Computed values

Compound, Symmetry, System, Functional, Result, expt.
Bi2O4Sr, R-3m, +3% uniaxial strain along [11-20], GW (G₀W₀@HSE06), computed minimum direct band gap 3.955 eV, -
cubic cadmium sulphide, F-43m, "+2% uniaxial strain along [001], other dimensions held", r²SCAN+D3(BJ), computed minimum direct band gap 1.484 eV, "unstrained CdS (cubic, F-43m): band gap 2.5 eV (298 K)"
Mg4GeS5, I4, -, DFT-HSE06, computed minimum direct band gap 1.969 eV; directionally averaged hole effective mass (harmonic mean) 0.228 mₑ, -
Cd2Sn2S3Se, R3m, -, DFT-HSE06, computed minimum direct band gap 0.679 eV, -
AuClNa2, Fm-3m, -, HSEsol, computed minimum direct band gap 1.998 eV; single-crystal elastic constant C11 59.57 GPa; single-crystal elastic constant C12 8.00 GPa; single-crystal elastic constant C44 0.15 GPa, -
AlIn2N3, I-4m2, -0.75% biaxial strain in the (001) plane, M06-HF, computed minimum direct band gap 7.844 eV, -
Cl6Li2RbY, R-3, +5.4% shear strain between [0001] and [1-100], DFT-HSE06, computed minimum direct band gap 6.838 eV; energy relative to the unstrained structure 1.296 meV per atom; shear stress τ 0.259 GPa, -
Cd5SeTe4, Imm2, -, LAK, computed minimum direct band gap 1.200 eV, "Cd5SeTe4 (alloy, F-43m): band gap 1.43 eV (photoluminescence)"
In6AlP7, R3m, -, B3LYP+SOC, computed minimum direct band gap 1.794 eV, -
GeSi3, P-4m2, -, TASK, computed minimum direct band gap 1.109 eV, -
At6H3LaSc2, Cm, -, rVV10, computed minimum direct band gap 2.061 eV, -
Ga5InP6, P31m, -, DFT-HSE06, computed minimum direct band gap 2.067 eV, -
lithium metathiogermanate, Cc, -, DFT-r2SCAN, computed minimum direct band gap 2.992 eV, -
chalcopyrite MgSiP2, I-42d, -1% uniaxial strain along [110], DD-r²SCANH, computed minimum direct band gap 2.280 eV, "unstrained MgSiP2 (chalcopyrite, I-42d): band gap 2.03 eV"
S5Se3Zr4, Pm, -, DFT-HSE06, computed minimum direct band gap 1.347 eV, -
AlGaIn3N5, R3m, -, GW (G₀W₀@r²SCAN), computed minimum direct band gap 0.817 eV, -
ScAlN2, C2/m, "+2% uniaxial strain along [100], other dimensions held", DFT-HSE06, computed minimum direct band gap 2.744 eV, -
HgGa4Sb4Te, R3m, +2% uniaxial strain along [11-20], B3PW91, computed minimum direct band gap 0.575 eV, -
AlGaSb2, P21/m, -, TASK, computed minimum direct band gap 0.762 eV, -
2H-indium(III) arsenide, -, -1% uniaxial strain along [11-20], DFT-HSE06, computed minimum direct band gap 0.415 eV; energy relative to the unstrained structure 0.728 meV per atom; uniaxial tensile stress (negative in compression) -0.828 GPa, "InAs (wurtzite, P63mc): band gap 0.44 eV (nanostructure, 300 K, polarized photocurrent spectroscopy)"
GeS2, I41/amd, -, DFT-HSE06, computed minimum direct band gap 1.842 eV, -
hexagonal diamond silicon, P63/mmc, -2% biaxial strain in the (11-20) plane, DFT-HSE06, computed minimum direct band gap 1.413 eV; energy relative to the unstrained structure 11.74 meV per atom; ⟨σ∥⟩ (tension positive) -4.769 GPa, "unstrained Si (diamond, Fd-3m): smallest direct gap 3.3 eV (300 K)"
AlGa2N3, Imm2, -, DFT-HSE06, computed minimum direct band gap 3.774 eV, "AlGa2N3 (alloy, P63mc): band gap 4.09 eV (film, photoluminescence peak)"
2H-SiC, P63mc, -, SOGGA11-X, computed minimum direct band gap 7.050 eV, "SiC (cubic, F-43m): smallest direct gap 6.0 eV (300 K)"